Simulation summary

formula & symmetry & case & experiment & method & remark & result \\
\hline
matlockite-type SrClF & - & - & - & HSE06 & - & calculated VBM–CBM gap 7.34 eV \\
trigonal Si3As2I3 & P312, no. 149 & - & - & HSE06+D3 & - & magnetic moment 0.00 μB/atom \\
tetragonal LaPtGe (112) surface & I41md, no. 109 & - & - & r²SCAN & - & surface energy per unit area 1.01 J/m2 \\
cubic NbRuBi (311) surface & F-43m, no. 216 & - & - & r²SCAN+rVV10 & may be polar & surface energy per unit area 2.00 J/m2 \\
tetragonal ThHgSn4 & P4/mmm, no. 123 & - & - & r²SCAN+rVV10 & - & V/N 26.4 Å3/atom \\
Cs2SeBr6 & Fm-3m & - & - & r²SCAN & - & electronic dielectric permittivity εel (r2SCAN meta-GGA) 4.24 \\
monoclinic RbSbO2 & C2/c, no. 15 & - & - & r²SCAN+rVV10 & - & calculated smallest direct band-gap energy Eg,dir 2.44 eV \\
CdTe: CdTe with 1 As and 3 Se added, and 3 Te removed, in charge state +1, structure 067af1 & - & - & - & our DFT code (PBEsol) & - & energy relative to the starting structure 0.05 eV \\
monoclinic Cs2Cu(SH)S (201) surface & C2/m, no. 12 & - & - & r²SCAN+rVV10 & - & surface energy per unit area 0.26 J/m2 \\
tetragonal La2O2Te (001) surface & I4/mmm, no. 139 & - & - & r²SCAN & - & surface energy per unit area 0.70 J/m2 \\
tetragonal Cu2BeS2 & P41212, no. 92 & - & - & r²SCAN & - & formation enthalpy -0.54 eV/atom \\
monoclinic Cu2MgGeO4 & C2/c, no. 15 & - & - & DD-r²SCANH with spin-orbit coupling & - & bandgap difference (lowest direct − fundamental, DD-r2SCANH) 0.04 eV \\
rhombohedral RbCu4Sn2 (0001) surface & R-3m, no. 166 & - & - & r²SCAN & - & surface energy per unit area 0.35 J/m2 \\
1.65 µm Al3GaAs4 film with a doping density of 1 × 10^15 cm^-3 & - & - & - & diode avalanche simulation with ionisation coefficients from HSE06-matched PBE bands and PBE phonons & - & breakdown voltage 66.5 V \\
CuI:Zn (N_Zn = 10^15 cm⁻³, T_growth = 200 °C, anion share = 0.85) & - & - & - & HSE (33% exact exchange) defect energies with mass action & - & decimal logarithm of the hole number density per cubic centimetre 20.24 \\
monoclinic Sr2BiCuO6 & C2/m, no. 12 & - & - & r²SCAN & - & calculated VBM–CBM gap 0.00 eV \\
monoclinic Hg2PCl2 & C2/m, no. 12 & - & - & r²SCAN & - & ρ_calc 6.93 g/cc; energy relative to competing phases -21 meV atom⁻¹; E_coh 1.97 eV/atom \\
B-Ta2O5 & C2/c & (100) surface & - & r²SCAN & - & surface energy per unit area 1.02 J/m2 \\
orthorhombic Ac2Rh5B4 & Fmmm, no. 69 & - & - & r²SCAN & - & ρ_calc 10.29 g/cc; energy relative to competing phases 3 meV atom⁻¹; E_coh 6.05 eV/atom; electronic DOS g(EF) 0.31 per eV per atom \\
orthorhombic PbAl2O4 & Ama2, no. 40 & - & - & vdW-DF3-opt2 & - & formation enthalpy -2.65 eV/atom \\
tetragonal CaAu (001) surface & I41/amd, no. 141 & - & - & PBE & - & WF 2.70 eV \\
tetragonal ReOsSi3 (100) surface & P-4c2, no. 116 & - & - & r²SCAN & - & surface energy per unit area 2.08 J/m2 \\
zirconium-doped MoS2 containing 15 mol% WS2, with a dopant concentration of 10^19.7 cm⁻³, grown at 650 °C and anion share 0.7 & - & - & - & VASP (PBEsol with hybrid band edges) & - & decimal logarithm of the hole number density per cubic centimetre 15.62; base-10 logarithm of the compensating charge per cubic centimeter 19.25; log10 dopant solubility [cm^-3] 15.05; dopant supersaturation 1.30 eV \\
ZrIr2 & Fd-3m & - & band gap 0 eV (a metal, no gap) & r²SCAN & - & calculated VBM–CBM gap 0.00 eV \\